Simulation summary

Compound & Space group & Case & measured & Functional & Remark & Result \\
\hline
HZO & Pc & C_O center, polar orthorhombic phase, Hf and Zr in alternate (001) planes, charge +1, spin 1/2, on the O site with 2 Hf and 2 Zr at a mean 2.19 Å, about C1 symmetry, nucleus: Hf with 6 O at 2.06 to 2.25 Å and 1 C at 2.36 Å, 2.36 Å from the atom with the most spin & - & r²SCAN on HSE06 geometries & this charge is never the stable one; the isotropic part lacks core polarization & isotropic ¹⁷⁷Hf hyperfine coupling a 70.1 MHz; axial ¹⁷⁷Hf hyperfine coupling b (A∥ = a + 2b) 6.99 MHz \\
amorphous TiO2 & - & one Ar atom, at one cell's bottleneck, in a ring of 5 Ti and 5 O atoms, centred 1.36 Å from the nearest atom of the undisturbed glass, closest contact Ar to O 2.40 Å & - & transition-state theory on r²SCAN+rVV10 & not checked against measurements; a learned potential made the glass; uncertain by an order of magnitude or more; a real film may be far more permeable & log10 of the permeability in mol/(m s Pa) (that cell's, dilute gas, 25 °C) -80.1; log10 of the permeability in mol/(m s Pa) (that cell's, dilute gas, 200 °C) -55.7; log10 of the permeability in mol/(m s Pa) (that cell's, dilute gas, 400 °C) -43.3 \\
Sc-doped monoclinic HfO₂ (P21/c) with Sc on 12.5% of cation sites and charge-compensating vacancies on 3.12% of O sites & - & zero pressure, one Hf₂₈Sc₄O₆₂ SQS & - & r²SCAN+rVV10 & not checked against measurements & energy relative to the polar Pca21 phase -41.5 meV per formula unit \\
a 3-atom Ir cluster on α-cristobalite SiO2(101) with 4.9 Si-H per nm² & - & lowest form found, including any reaction with the surface & - & r²SCAN+rVV10 & this method missed its lab check; it reacts with the surface, and a lower structure may well be missing & energy per atom relative to the bulk metal 2.53 eV; binding energy per atom against free atoms (positive if bound) 5.04 eV \\
pair of neutral O and Ca atoms in vacuum & - & lowest state found, φ defined by V(r) = (Z_1Z_2e²/4πε_0r)φ(r) & - & scalar-relativistic r²SCAN & not checked against measurements & screening function (0.8 Å apart) 0.0250; screening function (0.9 Å apart) 0.0157; screening function (1 Å apart) 0.00985; screening function (1.1 Å apart) 0.00595; screening function (1.2 Å apart) 0.00314; screening function (1.3 Å apart) 0.000948 \\
polar o-ZrO₂ with 3.12% of the cations replaced by C & - & zero pressure, one Zr₃₁CO₆₄ SQS & - & HSE06 & not checked against measurements & computed band gap (counting any defect levels) 5.31 eV \\
iridium monosilicide & Pnma & (102) surface plane, outer planes as cut: Ir/Si/Si/Ir at depths of 0.0/0.1/0.4/0.5 Å, axes: 5.6 × 3.3 × 6.3 Å & IrSi (Pnma): work function = 5.08 eV (photoemission in UHV) & r²SCAN+rVV10//rev-vdW-DF2 & not checked against measurements & work function 5.04 eV \\
H–Si(100)(2×1) with one Si–H bond per dimer atom & - & Cl atom (bonded to In; one of 3 alike) of intact adsorbed InCl3, θ = 0.85 nm⁻² & - & HSE06 ΔSCF on r²SCAN+rVV10 geometries & not checked against measurements; at best metastable, as a reacted form is lower & core-level Cl 2p3/2 binding-energy shift (relative to Cl bonded to In in gaseous InCl3) -2.37 eV \\
bare TiN(100) & - & reaction Mo(NtBu)2(NMe2)2 → Mo(NtBu)2(NMe2)* + NMe2* (Mo(NtBu)2(NMe2)2 = bis(tert-butylimido)bis(dimethylamido)molybdenum) at a full inhibitor layer of bis(dimethylamino)dimethylsilane (bound by SiMe2(NMe2)2 → SiC4H12N* + C2H6N*; 1.1 per nm²), less one molecule per cell,, 1.78 nm² cell & - & optB88-vdW//r²SCAN+rVV10 & not checked against measurements & reaction energy (from the separated reactants to the adsorbed products) -3.23 eV \\
pair of neutral N and Co atoms in vacuum & - & lowest potential curve found, separated-atom asymptote set to zero & - & scalar-relativistic CCSD(T) & not checked against measurements & interaction energy (0.4 Å apart) 764.9 eV; interaction energy (0.5 Å apart) 387.3 eV; interaction energy (0.6 Å apart) 194.5 eV; interaction energy (0.7 Å apart) 101.4 eV; interaction energy (0.8 Å apart) 54.83 eV; interaction energy (0.9 Å apart) 30.10 eV \\
bixbyite indium sesquioxide & Ia3̄ & Fe_In center, S6-symmetric In site, charge +2, 3 unpaired electrons, no free-carrier scattering, 1e20 defects/cm³, 300 K, relaxation-time approximation & - & PBEsol (partly with r²SCAN force constants) + T-matrix and Boltzmann transport & the same calculation in r2SCAN missed its lab check on dopants that give free carriers; the defect's scattering is probably a little low; leaves out scattering by the defect's spin or reorientation; the change in the bonds probably reaches beyond the atoms calculated & phonon frequency (below which 50% of the heat is carried) 1.3 THz; phonon mean free path (below which 50% of the heat is carried) 130 nm \\
intermediate of the gas-phase ligand exchange Mo(N(CH3)2)4 + SiH2Cl2 → Mo(N(CH3)2)3Cl + SiH2ClN(CH3)2 & - & singlet state, off-pathway, with both old and new bonds present & - & r²SCAN-D4//ωB97X-D3(BJ) & not checked against measurements & enthalpy at 298 K relative to the separated reactants -17.4 kJ/mol \\